Computed values

Zn2As2O7 (space group C2/c) was studied in r2SCAN meta-GGA, where its magnetic moment equals 0.00 μB/atom. Within evGW0 from r2SCAN, Sr3Co(CN)3 (space group P63/m) is found to have a least direct gap by evGW0 of 2.59 eV. MoSeS (space group Pnma) was studied in HSE06+D3 (remark: relaxed again to a volume 9% smaller than its try's), where its strongest Raman line above 50 cm⁻¹ in HSE06 equals 252 cm⁻¹, its scattering efficiency of the strongest Raman line above 50 cm⁻¹ in HSE06 equals 3200.0 10⁻⁹ per cm and steradian, its scattering efficiency of all the Raman lines above 50 cm⁻¹, longitudinal ones aside, in HSE06 equals 7964.8 10⁻⁹ per cm and steradian, its share of the strongest Raman line in the spectrum's area, in HSE06 equals 40 % and its highest vibration at Γ, without the longitudinal shift, in HSE06 equals 467 cm⁻¹. As measured, MoSeS (Janus 2H-type monolayer, P3m1) has a highest zone-centre phonon of 441 cm⁻¹ (monolayer, 298 K, Raman). Within r2SCAN meta-GGA, chalcopyrite In0.5Ga0.5P (space group I-42d) is found to have a bulk modulus of 77 GPa. the (101) Y2SiTe surface (space group I41/amd) was studied in r2SCAN meta-GGA, where its work function equals 3.82 eV. Within G0W0 with spin-orbit coupling, ZnSiF6 (space group R-3) is found to have a computed band gap of 11.36 eV. CuNi2 (space group I4/mmm) was studied in r2SCAN meta-GGA, where its bulk modulus equals 198 GPa. Within r2SCAN meta-GGA, Ir2Ge3 (space group P63/mmc) is found to have a formation energy of -0.24 eV/atom. Within r2SCAN meta-GGA, In2CdAc (space group Pnma) is found to have a density of 8.01 g/cm³, an energy above competing phases of 25 meV/atom, a cohesive energy of 2.85 eV/atom and a states at Fermi level of 0.49 per eV per atom. GaLaSe2 (space group Pm) was studied in r2SCAN meta-GGA, where its volume equals 25.0 Å³/atom. Nd2RhGe3 (space group Pmm2) was studied in r2SCAN meta-GGA, where its volume equals 22.0 Å³/atom. the (411) Ir4Cu3O12 surface (space group Im-3) was studied in r2SCAN meta-GGA, where its surface energy equals 1.44 J/m2. Ca2InOsO6 (space group P21/c) was studied in r2SCAN meta-GGA, where its shear modulus equals 75 GPa and its Young's modulus equals 196 GPa. Al2Ag2Te3S (space group C2) was studied in r2SCAN+rVV10, where its magnetic moment equals 0.00 μB/atom. Bi4GeS7 (space group P-3m1) was studied in G0W0 from r2SCAN, where its computed band gap by G0W0 equals 1.12 eV. Within r2SCAN+U, SnFeNaO4 (space group Pmc21) is found to have a density of 5.50 g/cm³ and an energy above competing phases of 13 meV/atom. Within r2SCAN meta-GGA, Co5Fe4 (space group I4/mmm) (elements: metals) is found to have an energy of the cheapest swap of two unlike atoms of 0.44 eV. Ge3As2P (space group C2/m) was studied in the study of doping limits (r2SCAN+rVV10, against HSE06's band edges), where its n-type doping limit below the conduction-band bottom equals 0.12 eV and its p-type doping limit above the valence-band top equals -0.36 eV. Within HSE06 hybrid DFT, ordered Ga0.5Al1.5O3 (space group R-3) is found to have a computed least direct gap of 6.94 eV and a computed band gap with spin-orbit coupling of 6.89 eV. In experiments on Ga0.5Al1.5O3 (alloy, R-3c), the band gap is 7.88 eV (film, XPS energy-loss onset). Ge4Se9 (space group Pca21) was studied in r2SCAN+rVV10, where its depth of the self-trapped hole's level equals 0.69 eV and its hole self-trapping energy equals 0.16 eV. InNi4Sb (space group Cmcm) was studied in r2SCAN meta-GGA, where its magnetic moment equals 0.00 μB/atom. Within r2SCAN meta-GGA, V2Zn2O7 (space group P-1) is found to have a magnetic moment of 0.00 μB/atom. Within r2SCAN+rVV10, the (0001) MoCdN2 surface (space group P63mc) is found to have a surface energy of 1.29 J/m2. Nb2S (space group C2/m) was studied in r2SCAN meta-GGA, where its elongation of the equilibrium shape equals 1.56, its flatness of the equilibrium shape equals 1.2, its share of the equilibrium shape on its main form of face equals 37 %, its mean surface energy of the equilibrium shape equals 1.213 J/m², its formation energy of a 5 nm particle equals -0.595 eV per atom and its sphericity of the equilibrium shape equals 0.86.